Simulation summary

When SnAu₂Te₃ [Imm2] is calculated with GGA-PBEsol, the density of states within about 0.2 eV of the Fermi level is 0.249 states/eV per atom. We ran RPBE on TaWC2 [R-3m] and found that its density of states within about 0.2 eV of the Fermi level is 0.379 states/eV per atom and its mean Fermi velocity is 7.372 10⁵ m/s. When Al₃Ni₃MoTi [R3m] is calculated with GGA-PBEsol, the density of states within about 0.2 eV of the Fermi level is 0.512 states/eV per atom. When fcc platinum is calculated with GGA-PBE, the density of states within about 0.2 eV of the Fermi level is 1.833 states/eV per atom and the mean Fermi velocity is 4.171 10⁵ m/s. We ran GGA-PBEsol on Pd₃Y [Pm3̄m] (using the YAl₃ cell parameters) and found that its density of states within about 0.2 eV of the Fermi level is 0.535 states/eV per atom, its mean Fermi velocity is 4.247 10⁵ m/s, its shear modulus (Hill average) is 41.05 GPa, its Young's modulus (Hill average) is 104.6 GPa, its elastic constant C11 is 120.9 GPa and its elastic constant C12 is 55.44 GPa. When Zn₂AuHf₃ [P3̄m1] is calculated with GGA-PBEsol, the density of states within about 0.2 eV of the Fermi level is 0.951 states/eV per atom. When rutile iridium dioxide (uniaxial strain ε = -0.8% along [100]) is calculated with GGA-PBE, the density of states within about 0.2 eV of the Fermi level is 0.510 states/eV per atom, the energy relative to the unstrained cell is 0.256 meV/atom and the uniaxial stress, positive in tension is -0.824 GPa. We ran WC on Pb₂TiBeCd [P4/nmm] (remark: doubtful) and found that its density of states within about 0.2 eV of the Fermi level is 0.781 states/eV per atom. We ran GGA-PBEsol on CdCo₃N [Pm3̄m] and found that its density of states within about 0.2 eV of the Fermi level is 1.010 states/eV per atom, its spin polarisation near the Fermi level is -53.64 % and its largest spin moment on one atom is 0.999 μB. We ran SCAN on MoTi₃Si₄ [Pm] and found that its density of states within about 0.2 eV of the Fermi level is 0.546 states/eV per atom. We ran GGA-PBEsol on Ag₅Au₃ [Pm] (ε = +2% along [100], all other strain components zero) and found that its density of states within about 0.2 eV of the Fermi level is 0.287 states/eV per atom, its energy relative to the unstrained cell is 3.514 meV/atom and its uniaxial stress, positive in tension is 3.275 GPa. When ordered Al₀.₂₅Ga₀.₇₅Bi [P4̄3m] is calculated with GGA-PBE, the density of states within about 0.2 eV of the Fermi level is 0.085 states/eV per atom. We ran GGA-PBE on PdPtGeSi [Pm] (uniaxial strain ε = -3% along [100]) and found that its density of states within about 0.2 eV of the Fermi level is 0.251 states/eV per atom. We ran GGA-PBEsol on GeSi₃C₃Sn [P3m1] and found that its density of states within about 0.2 eV of the Fermi level is 0.153 states/eV per atom. When cobalt metal [Fm3̄m] is calculated with GGA-PBE, the density of states within about 0.2 eV of the Fermi level is 1.174 states/eV per atom, the mean Fermi velocity is 3.743 10⁵ m/s, the spin polarisation near the Fermi level is -73.58 % and the largest spin moment on one atom is 1.739 μB. Experimentally, Co (cubic close-packed (fcc), nanocrystalline, Fm-3m) has an ordered moment of 1.8 μB (film, 21.6 nm, for Co, 300 K, SQUID magnetometry). We ran SCAN on rutile NbO2 [P42/mnm] and found that its density of states within about 0.2 eV of the Fermi level is 0.449 states/eV per atom. When B1 chromium mononitride is calculated with LDA (VWN) (remark: not the ground state), the density of states within about 0.2 eV of the Fermi level is 1.310 states/eV per atom, the mean Fermi velocity is 2.244 10⁵ m/s, the spin polarisation near the Fermi level is 60.21 % and the largest spin moment on one atom is 1.920 μB. As measured, CrN (Fm-3m) has an ordered moment of 2.4 μB (for Cr, in the orthorhombic phase below the Néel point, by neutron diffraction). We ran LAK on delta′-niobium mononitride [P6₃/mmc] and found that its density of states within about 0.2 eV of the Fermi level is 0.164 states/eV per atom and its mean Fermi velocity is 4.259 10⁵ m/s. We ran rev-vdW-DF2 on L12 NiPt3 [Pm-3m] and found that its density of states within about 0.2 eV of the Fermi level is 1.644 states/eV per atom, its mean Fermi velocity is 3.032 10⁵ m/s, its spin polarisation near the Fermi level is -39.54 %, its shear modulus (Hill average) is 87.07 GPa, its Young's modulus (Hill average) is 234.0 GPa and its elastic constant C11 is 333.5 GPa. We ran GGA-PBEsol on NbRu2Al [Fm-3m] (at 1.5 GPa) and found that its density of states within about 0.2 eV of the Fermi level is 0.081 states/eV per atom, its Drude plasma energy (mean over directions) is 1.632 eV and its resistivity times mean free path, ρλ (mean over directions) is 79.77 10⁻¹⁶ Ω m². We ran MS2 on molybdenum monophosphide [P6̄m2] and found that its density of states within about 0.2 eV of the Fermi level is 0.382 states/eV per atom and its mean Fermi velocity is 6.240 10⁵ m/s. We ran GGA-PBE on ordered Cd₀.₇₅Zn₀.₂₅O [Pm3̄m] (remark: doubtful) and found that its density of states within about 0.2 eV of the Fermi level is 0.047 states/eV per atom. When dichromium tritelluride [R3̄] is calculated with r2SCAN+rVV10 (remark: doubtful), the density of states within about 0.2 eV of the Fermi level is 0.203 states/eV per atom and the spin polarisation near the Fermi level is 59.01 %. When TaGe [F4̄3m] is calculated with GGA-PBE, the density of states within about 0.2 eV of the Fermi level is 0.829 states/eV per atom and the mean Fermi velocity is 3.787 10⁵ m/s. We ran GGA-PBEsol on MoW₂Si₆ [C2/m] (-0.75% biaxial strain parallel to (001)) (remark: doubtful) and found that its density of states within about 0.2 eV of the Fermi level is 0.086 states/eV per atom. When ReTiNb₂ [P2/m] (+2.4% biaxial strain parallel to (001)) is calculated with GGA-PBEsol, the density of states within about 0.2 eV of the Fermi level is 0.998 states/eV per atom, the energy relative to the unstrained cell is 17.81 meV/atom and the mean in-plane stress, positive in tension is 7.165 GPa. We ran r2SCAN meta-GGA on Ti₃TaSi₄ [Pmmm] (uniaxial strain ε = +3% along [100]) and found that its density of states within about 0.2 eV of the Fermi level is 0.565 states/eV per atom. We ran GGA-PBE on Pb₃Ru₄Si [R3] (using the Ru₄Ge₃Si cell parameters) and found that its density of states within about 0.2 eV of the Fermi level is 0.620 states/eV per atom. We ran GGA-PBEsol on Ni₂Sc [Fd3̄m] and found that its density of states within about 0.2 eV of the Fermi level is 0.769 states/eV per atom. We ran GGA-PBE on Co₃Ru [R3̄m] (-2% biaxial strain parallel to (0001)) and found that its density of states within about 0.2 eV of the Fermi level is 1.304 states/eV per atom, its mean Fermi velocity is 3.145 10⁵ m/s, its spin polarisation near the Fermi level is -33.70 % and its largest spin moment on one atom is 1.660 μB. When ordered Li₂Sn₀.₅Si₀.₅P₂ [Amm2] is calculated with GGA-PBE, the density of states within about 0.2 eV of the Fermi level is 0.214 states/eV per atom. When manganese(II) telluride [P6₃/mmc] is calculated with GGA-PBE (remark: doubtful), the density of states within about 0.2 eV of the Fermi level is 0.295 states/eV per atom.